Simulation summary

Crystal & Space group & System & Functional & Volume per atom [Å³/atom] & expt. \\
\hline
LaBr$_{2}$F & No. 62 & - & r2SCAN & 29.2 & - \\
SrSnO$_{2}$ & No. 59 & - & r2SCAN+rVV10 & 20.5 & - \\
Fe$_{64}$Si$_{63}$Sb & No. 221 & spin-restricted & r2SCAN & 10.2 & - \\
η-Ti$_{4}$Cu$_{2}$O & - & - & r2SCAN & 13.2 & volume = 13.35 Å³/atom (diffraction) \\
Li$_{3}$Sr$_{2}$Sn$_{5}$ & No. 72 & - & r2SCAN & 26.0 & - \\
Lu2Cu3Ga5 & P-4m2 & - & r2SCAN & 16.7 & - \\
Ti$_{2}$SnO$_{6}$ & No. 162 & - & r2SCAN+U+rVV10 & 10.7 & - \\
Ca$_{8}$Ga$_{2}$Al & No. 12 & - & r2SCAN+rVV10 & 30.9 & - \\
Ba$_{2}$CuWO$_{6}$ & No. 139 & - & r2SCAN & 13.5 & Ba2CuWO6 (I4/m): volume = 13.37 Å³/atom (diffraction) \\
BiScO$_{4}$ & No. 109 & - & HSE06 & 12.8 & - \\
Ta$_{3}$As & No. 133 & spin-restricted & r2SCAN & 17.1 & Ta3As (C2/c): volume = 17.00 Å³/atom (diffraction) \\
copper cadmium germanium sulfide & No. 7 & - & r2SCAN & 19.8 & Cu2CdGeS4 (Pmn21): volume = 19.85 Å³/atom (diffraction) \\